DFT results

Calculations on orthorhombic perovskite barium zirconium trisulfide with r²SCAN yield a mean atomic volume of 25.2 Å³ per atom. With r²SCAN, we obtain for HfNiAl (Pnma) a magnetic moment per atom of 0.00 μ_B/atom. Calculations on Li$_3$Ni$_2$Mn$_3$O$_8$ (C2/m) with r2SCAN+rVV10 yield a magnetic moment per atom of 0.00 μ_B/atom. With r2SCANh, we obtain for Sillén-type BaBiO$_2$Br a calculated lowest direct bandgap of 4.32 eV and a density ρ of 6.55 g/cc. Calculations on PrRhBi (Pnma) with PBE yield a mean atomic volume of 24.5 Å³ per atom. Calculations on silicon(IV) oxide (SiO$_2$) (Fd-3m) with HSE06 yield a calculated lowest direct bandgap of 7.17 eV, a density ρ of 1.97 g/cc and a decomposition energy (negative if stable) of 12 meV atom⁻¹. Experimentally, SiO2 (Fd-3m) has a density of 2.2 g/cm³ (β-cristobalite). Experimentally, SiO2 (P42/mnm) has an optical gap of 8.75 eV (single crystal, 290 K, optical absorption threshold). With r2SCAN+U, we obtain for GaCrV$_2$O$_6$ (R3) a magnetic moment per atom of 0.10 μ_B/atom. Calculations on ilmenite-type NiMnO$_3$ (R-3) (start: r²SCAN) with G₀W₀@r2SCAN yield a QP gap E$_g$ from r2SCAN-based G0W0 of 2.43 eV, a minimum spin-conserving direct band gap (r2SCAN+G0W0) of 2.48 eV, a CBM spin splitting (G0W0, r²SCAN starting point) of 0.09 eV and an energy separation between the spin-up and spin-down valence band maxima in single-shot GW starting from r2SCAN of 0.27 eV. Experimentally, NiMnO3 (rhombohedral, R-3) has a band gap of 2.2 eV (nanostructure, UV-visible absorption). Calculations on trimagnesium diarsenide (Mg$_3$As$_2$) (P-4m2) with BEEF-vdW yield a density ρ of 3.00 g/cc. In the lab, Mg3As2 (Mn2O3 type, Ia-3) shows a density of 3.138 g/cm³ (X-ray). Calculations on W$_4$FeCoB$_4$ (P4/mnc) with r²SCAN yield a largest local moment of 2.29 Bohr magnetons, a μ$_{0M}$ of 0.00 T, a modulus of the electron spin polarization P(E$_F$) of 0.0 % and an energy gain of the FM state over the most stable alternative spin configuration of -35 meV per magnetic atom. Calculations on NaB$_2$CN (Pmc2$_1$) with r²SCAN yield an E$_f$ of -0.67 eV per atom. With r²SCAN, we obtain for MnFeCoGe (F-43m) a largest local moment of 2.97 Bohr magnetons, a μ$_{0M}$ of 1.03 T, a modulus of the electron spin polarization P(E$_F$) of 81 % and an energy gain of the FM state over the most stable alternative spin configuration of 16 meV per magnetic atom. When it is measured, the saturation moment per atom is 1.05 μB (polycrystal, 3 K, vibrating sample magnetometry). Calculations on Ca10Mn2N7 (P-3m1) with r²SCAN yield an E$_f$ of -0.86 eV per atom. Calculations on HfNF (I4/mmm) with r²SCAN yield a mean atomic volume of 15.2 Å³ per atom. Calculations on NaPbO(OH) (P4/nmm) with r2SCAN+rVV10 yield a mean atomic volume of 13.9 Å³ per atom. With PBE, we obtain for CaBe$_6$ (Pm-3m) a magnetic moment per atom of 0.00 μ_B/atom.